DFT results

crystal	symmetry	system	functional	remark	ΔEf [eV atom⁻¹]	lab value
MnP-type NiSi	Pnma	-	PBE	-	-0.50	formation enthalpy -85.3 kJ/mol, or -0.442 eV/atom (298 K)
HfS₂Se₂Sn	Cm, monoclinic	freestanding sheet, number of layers: 1	SevenNet-0 (machine-learned potential)	doubtful: it includes the strain energy of another functional's geometry	-0.92	-
NbSi₈Ti₂V	C222, orthorhombic	-	PBE	-	-0.53	-
Cd₈SSeTe₆	F4̄3m, cubic	-	PET-OMAD-S (machine-learned potential)	-	-0.42	-
Hg4TeSe3	P-43m	-	PET-OMAD-S (machine-learned potential)	-	-0.18	-
Ge₂PdPt₃Si₂	Pm, monoclinic	-	PET-MAD-S 1.6 (machine-learned potential)	-	-0.55	-
chalcopyrite cadmium germanium arsenide	-	-	PBE	-	-0.10	formation enthalpy -64.8 kJ/mol
titanium dioxide	P3₂21, trigonal	-	PBEsol	-	-3.04	TiO2 (phase not stated): formation enthalpy -944.7 kJ/mol (298 K)
InSe₄Ta₄Te₄	F4̄3m, cubic	-	PET-OMat-S (machine-learned potential)	-	-0.56	-
GaMgNi₂	Fm3̄m, cubic	-	r2SCAN+rVV10	doubtful: it includes the strain energy of another functional's geometry	-0.33	-
HfZr3C2Si2	Pm	-	MACE-MPA-0 (machine-learned potential)	-	-0.40	-
Mg₃Pb₂Se₆Sn	C2/m, monoclinic	-	r2SCAN	-	-0.97	-
anti-CdI2-type tantalum hemicarbide	-	-	SCAN	doubtful: it includes the strain energy of another functional's geometry	-0.65	formation enthalpy -210 kJ/mol (298.15 K)
Ga₃InSSeTe₂	Cm, monoclinic	-	rev-vdW-DF2	-	-0.39	-
Ni₇Si₄	P6̄m2, hexagonal	-	MACE-MPA-0 (machine-learned potential)	-	-0.47	-
Na2PdC2	P-3m1	-	PBE	doubtful: it includes the strain energy of another functional's geometry	-0.02	-
gamma-silicon nitride	-	-	SevenNet-0 (machine-learned potential)	-	-0.98	formation enthalpy -776 kJ/mol (powder, oxide melt drop solution calorimetry)
Cl₂Li₅P	P2/m, monoclinic	-	PBE	-	-1.23	-
HfO₈TiZr₂	P1̄, triclinic	-	vdW-DF-cx	doubtful: it includes the strain energy of another functional's geometry	-3.49	-
Al₃As₂Ga₂P₃	Imm2, orthorhombic	-	PET-MAD-S 1.6 (machine-learned potential)	-	-0.60	-
strontium tellurite	P2₁/m, monoclinic	-	PBEsol	-	-2.02	-
HfZrSe2Te2	Pm	sheet, 1 layer	PBE	doubtful: it includes the strain energy of another functional's geometry	-1.19	-
NbWO4	P-421m	-	WC	doubtful: it includes the strain energy of another functional's geometry	-2.30	-
Br₃Cs₂Ge₂I₃	Cm, monoclinic	-	revTPSS	doubtful: it includes the strain energy of another functional's geometry	-1.07	-